1. orthorhombic TiMnO4 [Cmmm]: r²SCAN (remark: doubtful: it includes the strain energy of another functional's geometry) ΔEf -2.65 eV/atom
2. cubic Co3O4: HSEsol calculated smallest direct gap 2.991 eV, maximum local spin moment 2.419 μ_B [measured: ordered moment = 3.02 μB (normal spinel, for Co)]
3. tetragonal Sr2ZrRuO6 [P4/mmm]: r²SCAN net magnetization 0.20 μ_B/atom
4. NaLaZr2O6 [Fm-3m]: MACE-MPA-0+D3(BJ) (machine-learned potential) average volume per atom 14.1 A^3/atom
5. trigonal Ge3BrI5 [P3m1]: rVV10 unit-cell parameter a 4.256 Å, cell length c 20.38 Å, theoretical density 4.843 g/cm³, average nearest-neighbor distance 3.015 Å
6. monoclinic ordered Ba0.5Ca0.5SnO3 [Pm]: rigid-ion Morse (force field) (remark: doubtful) min. optical phonon freq. at Γ (imag. as negative) 11.23 cm⁻¹
7. orthorhombic La2BiSb3 [Aem2], -3% biaxial strain parallel to (001): GGA-PBEsol average volume per atom 28.6 A^3/atom
8. Zr2MoN3 [Immm]: MACE-MPA-0 (machine-learned potential) ΔEf -1.25 eV/atom
9. W2MoSi6 [Fmmm], +0.8% uniaxial strain along [010]: LDA (remark: doubtful) mean density of states in a window of roughly ±0.2 eV centred on EF 0.099 states/eV per atom
10. hexagonal LiGaO2 [P6_3/mmc]: GW (G0W0 from PBE) calculated VBM–CBM gap 4.60 eV [measured: LiGaO2 (Pna21): band gap = 5.6 eV (powder, optical band gap)]
11. trigonal ordered In0.25Ga0.75Se0.75S0.25 [P3m1], sheared by +4.5% between the [11-20] and [0001] axes: PBE+D3(BJ) me* 0.12 m_e
12. orthorhombic Cd2MnO4 [Fmmm]: GGA-PBEsol maximum local spin moment 2.505 μ_B
13. cubic SrSnO3 [Pm-3m], -2% uniaxial strain along [001]: GGA-PBE strain energy 4.706 meV/atom, stress along the uniaxial loading direction (positive for tension) -5.367 GPa
14. trigonal AuInSe2 [P3m1]: GGA-PBE mean density of states in a window of roughly ±0.2 eV centred on EF 0.181 states/eV per atom
15. tetragonal HfGeO4 [P-4m2]: MACE-MPA-0 (machine-learned potential) (remark: doubtful: the cell is unstable against strain in DFT) elastic stiffness constant C11 271.6 GPa, elastic stiffness constant C12 268.9 GPa, elastic stiffness constant C13 64.08 GPa, elastic stiffness constant C33 162.6 GPa, elastic stiffness constant C44 -293.1 GPa
16. rhombohedral NaScSTe [R3m], ordered R3m structure with 50% unlike-atom pairs: PET-OMAD-S (machine-learned potential) average volume per atom 23.3 A^3/atom
17. rhombohedral Li3BiS3 [R3c], under 15 GPa: r²SCAN calculated smallest direct gap 2.729 eV
18. rhombohedral ordered Sn0.5Ge0.5AlO3 [R3], +2.4% equibiaxial strain in (0001), other strain components zero: PBE0@PBE calculated VBM–CBM gap 3.01 eV
19. cubic AlN [F-43m], +1% biaxial strain parallel to (111): PW91 me* 0.38 m_e
20. hexagonal Cu2Cd [P6_3/mmc], +2% uniaxial deformation along [11-20]: GGA-PBEsol average volume per atom 14.2 A^3/atom
21. hexagonal CsLiS [P6_3/mmc]: GGA-PBE ΔEf -1.12 eV/atom
22. hexagonal Na2SeO [P-6m2], under 2.5 GPa: GGA-PBE volume strain εV -7.781 %
23. rock-salt SrTe [Fm-3m], +3% biaxial strain in the (001) plane: GGA-PBEsol direction-averaged hole mass mh (harmonic mean) 0.337 m_e, strain energy 16.73 meV/atom, average in-plane stress (tensile positive) 2.314 GPa
24. anti-Ruddlesden-Popper Ca4Sb2O [I4/mmm], -2% biaxial strain in the (001) plane: GGA-PBEsol average volume per atom 24.2 A^3/atom [measured: unstrained Ca4Sb2O (I4/mmm): volume = 25.53 Å³/atom (diffraction)]
25. orthorhombic Mn2FePtNi12 [Pmmm]: PW91 mean density of states in a window of roughly ±0.4 eV centred on EF 1.112 states/eV per atom, spin polarization around the Fermi energy -25.61 %, maximum local spin moment 3.160 μ_B
26. orthorhombic SrMgCl4 [Cmc2_1]: r2SCAN+D4 calculated VBM–CBM gap 5.63 eV
27. Mo4SSe7 [Pm], +2.4% uniaxial strain along [100]: HSE06@PBE calculated VBM–CBM gap 1.10 eV
28. Mg4HfSiO8 [C2/m], -1% uniaxial strain along [010]: GGA-PBE unit-cell parameter a 10.47 Å, b-axis lattice constant 5.911 Å, cell length c 6.021 Å, theoretical density 4.696 g/cm³, average nearest-neighbor distance 1.912 Å, shortest O–neighbor distance in the first coordination shell 1.799 Å
29. orthorhombic CdZnSnO4 [Imma], -3% uniaxial deformation along [100]: MACE-MPA-0 (machine-learned potential) average volume per atom 13.2 A^3/atom
30. orthorhombic YScGaN3 [Imm2]: SevenNet-l3i5 (machine-learned potential) average volume per atom 12.2 A^3/atom
31. hexagonal ordered Sn0.5Si0.5C [P6_3mc], sheared by +1.5% between the [1-100] and [0001] axes: GGA-PBEsol (remark: doubtful) me* 0.31 m_e
32. orthorhombic PtAgCuAl [Pmmm]: SCAN mean density of states in a window of roughly ±0.2 eV centred on EF 0.334 states/eV per atom, avg. Fermi velocity vF 7.806 10⁵ m/s